DFT results

PBE+D3(BJ) run on HfTiS4 in P2/m, sheet, 1 layer finished: conduction band minimum below the vacuum level = 5.6 eV
PBE run on ordered Ba0.5Sr0.5Cu2O2 in I-4m2 finished: volume = 16 Å³/atom
PBEsol run on ScB12 in Fm-3m, (001) surface, 11.1 Å film finished: mean nearest-neighbor separation = 1.741 Å, slab thickness between the outermost nuclei = 9.729 Å, shortest interatomic distance = 1.632 Å
PBEsol run on Mn2SiGe in P21, (100) surface, 13.7 Å film finished: net spin moment = 0.7 μ_B/atom
PBEsol run on ordered Zr0.5Ti0.5O2 in Pmma, (100) surface plane, 7.8 Å thin film finished: mean nearest-neighbor separation = 1.919 Å, slab thickness between the outermost nuclei = 6.468 Å, shortest interatomic distance = 1.783 Å
PBE run on Mg2Zn5O7 in R3m, Al replacing Zn (AlZn) (site 5 of 5), substituted fraction x = 1/15 (remark: doubtful) finished: calculated largest E_g near the Fermi energy = 0.639 eV
rev-vdW-DF2 run on 3R-niobium disulfide, two-dimensional structure, 4L finished: mean density of states in a window of roughly ±0.2 eV centred on E_F = 0.853 states/eV per atom
PET-OMat-S+D3(BJ) (machine-learned potential) run on ordered In0.5Ga0.5Sb0.5As0.5 in R3m finished: volume = 29 Å³/atom
SevenNet-l3i5 (machine-learned potential) run on Si2N2O (disilicon dinitride oxide) in Cmc21, neutral N-site vacancy (VN), relative to the pure elements, supercell of 30 atoms finished: formation enthalpy = 4.6 eV
LDA run on 1T-HfSe2 in P-3m1, sheet, 4 layers finished: calculated lowest direct band-gap energy E_dir = 1.333 eV; vs measured: bulk HfSe2 (1T, P-3m1): smallest direct gap 2.02 eV (reflectivity)
PBEsol run on Ni4AuCuSn2 in R-3m, Cd replacing Sn (CdSn), substituted fraction x = 1/8 finished: substitutional energy = 0.7 eV
PBE run on normal spinel magnesium indium sulfide finished: cell length a = 10.89 Å, crystallographic density D_x = 3.930 g/cm^3, mean nearest-neighbor separation = 2.537 Å, mean separation ⟨d⟩ between indium and its 6 closest neighbors = 2.648 Å; vs measured: a = 10.719 Å (spinel), density 4.132 g/cm³ (spinel, X-ray density)